PBE run on fluorite CaF2 finished: volume = 14.0 Å³ per atom; vs measured: volume 13.50 Å³/atom (100 K, diffraction)
PBE run on HfZr2N3 (space group P-3m1, trigonal), neutral vacancy on the N sublattice (next to 6 Zr), 24-atom supercell, referenced to the pure elements finished: formation energy E_f = 3.15 eV
PBEsol run on GeAsSe, neutral Ge vacancy (site 2 of 2) in a sheet, 24-atom cell, from the pure elements (remark: doubtful: it includes the strain energy of another functional's geometry) finished: formation energy E_f = 2.30 eV
PBEsol run on MgPbTi2O6 (space group I4mm) finished: max. Γ phonon freq. (computed cell) = 836.4 cm-1, hole effective mass m_h* harmonically averaged over directions = 0.739 m0
TPSS run on B6N3AsP2 (space group P31m, trigonal) (remark: doubtful: it includes the strain energy of another functional's geometry) finished: E_form = -0.09 eV/atom
PBEsol run on Al3GaN4 (space group Pm-3m), O substituting for N (next to 6 Al), 1 in 16 finished: a-axis length = 4.122 Å, ⟨d⟩ from the doped site to its 6 NNs = 2.121 Å, ΔV/V (per-atom volumes) = 1.759 %
AM05 run on CsRbSnClI5 (space group Imm2, orthorhombic) finished: E_form = -1.06 eV/atom
LDA run on TiMoAl10 (space group P312, trigonal), neutral Ti-on-Al antisite (site 4 of 5), 36-site supercell finished: DOS within ~0.4 eV of E_F = 0.477 states/eV per atom
LDA run on HfVS4 (space group P2/m, monoclinic), atomically thin sheet, 2-layer stack finished: DOS within ~0.2 eV of E_F = 0.590 states/eV per atom, spin polarization near the Fermi level = 51.82 %, maximum local spin moment = 0.686 μB
r²SCAN+rVV10 run on WMoSe4 (space group Pmma, orthorhombic) finished: volume = 20.7 Å³ per atom
LDA run on Mo2CSi (space group P-6m2, hexagonal) finished: DOS within ~0.4 eV of E_F = 0.475 states/eV per atom
LDA run on MnFeTe2(10-10) surface (space group P-3m1, trigonal), film 7.0 angstroms in thickness finished: work function Φ = 4.76 eV
PBEsol run on MnFeTi2O6 (space group R3), neutral Ti vacancy (site 2 of 2), 40-atom cell (remark: not the ground state) finished: mean outward relaxation of the nearest neighbours around the defect = 0.226 Å, maximum atomic displacement in the host lattice = 0.295 Å
PBE run on HfNi2Si2(100) surface (space group I4/mmm, tetragonal), film 3.7 angstroms in thickness (remark: doubtful: it includes the strain energy of another functional's geometry) finished: γ_surf = 2.08 J/m^2
PBE+D3(BJ) run on MgCuClBr3 (space group Cm, monoclinic), atomically thin sheet, 2-layer stack (remark: doubtful) finished: work function Φ = 6.49 eV
optB88-vdW run on ZrAsBr (space group P3m1, trigonal), atomically thin sheet, 1 monolayer (remark: doubtful) finished: ionization energy = 5.60 eV
PBE run on MgZnF4(100) surface (space group Cmmm, orthorhombic), film 6.7 angstroms in thickness finished: γ_surf = 0.41 J/m^2
PBEsol run on O'3-NaNiO2 (space group C2/m, monoclinic) finished: DOS within ~0.4 eV of E_F = 0.300 states/eV per atom, spin polarization near the Fermi level = 67.65 %, maximum local spin moment = 0.696 μB; vs measured: ordered moment 1 μB (monoclinic Jahn-Teller distorted layered structure, powder, for Ni, neutron diffraction)
PW91 run on ScInAlAs3 (space group P3m1), neutral In interstitial, 24-atom cell, from the pure elements (remark: doubtful: it includes the strain energy of another functional's geometry) finished: formation energy E_f = 2.23 eV
MACE-MPA-0 (machine-learned potential) run on SrLaCuO4 (space group I4mm, tetragonal), neutral vacancy on the La sublattice, 35-atom supercell, referenced to the pure elements finished: formation energy E_f = 9.80 eV
rev-vdW-DF2 run on Ag5Pb2O6 (space group P-31m, trigonal) finished: DOS within ~0.4 eV of E_F = 0.109 states/eV per atom
PBE+D3(BJ) run on GeSiO4 (space group C2221, orthorhombic), In-for-Ge substitution, on 1 of 4 sublattice sites finished: total magnetic moment per cell = 1 μB, maximum local spin moment = 0.146 μB
PBE run on TaNbC2 (space group P-6m2), (11-20) surface, 3.7 Å film finished: Fermi-level density of states = 0.268 states/eV per atom
Tersoff (force field) run on α-quartz SiO2 (space group P3121), (10-10) surface, 15.9 Å film finished: γ_surf = 2.52 J/m^2; vs measured: surface energy 1.03 J/m² (quartz, (10-10) face)
PBE run on α-Fe(111) surface, film 8.9 angstroms in thickness finished: DOS within ~0.2 eV of E_F = 1.132 states/eV per atom, spin polarization near the Fermi level = 4.69 %, maximum local spin moment = 2.976 μB
PBE0@PBE run on corundum-type In2O3 (space group R-3c) finished: theoretical lowest direct bandgap = 3.366 eV; vs measured: In2O3 (cubic, Ia-3): band gap 2.8 eV
HSE06@PBE run on PbCO3, slab model of the (010) surface, around 8 angstroms thick, outermost oxygen swapped out for selenium finished: theoretical E_g = 2.70 eV
r²SCAN run on NbWSe3Te (space group P3m1), Bi substituting for Nb, 1 in 4 finished: DOS within ~0.4 eV of E_F = 0.383 states/eV per atom
LDA run on H4CdZnO4 (space group P2/m, monoclinic), atomically thin sheet, 2-layer stack finished: electron affinity (EA) = 2.19 eV
PBEsol+D3(BJ) run on Cd8S4Te3Se (space group P3m1, trigonal) (remark: doubtful: it includes the strain energy of another functional's geometry) finished: ΔH_mix relative to Cd2SSe (P3m1) and Cd2STe (P3m1) = 1.078 meV per atom
PBEsol run on hexagonal Na3Bi (space group P63/mmc), (0001) surface, 14.4 Å film finished: ionization energy = 2.83 eV
PET-MAD-S 1.6+D3(BJ) (machine-learned potential) run on Mg3Zn2S5 (space group I4/mmm, tetragonal), neutral vacancy on the S sublattice (next to 5 Mg and 1 Zn), 50-atom supercell, referenced to the pure elements finished: formation energy E_f = 3.59 eV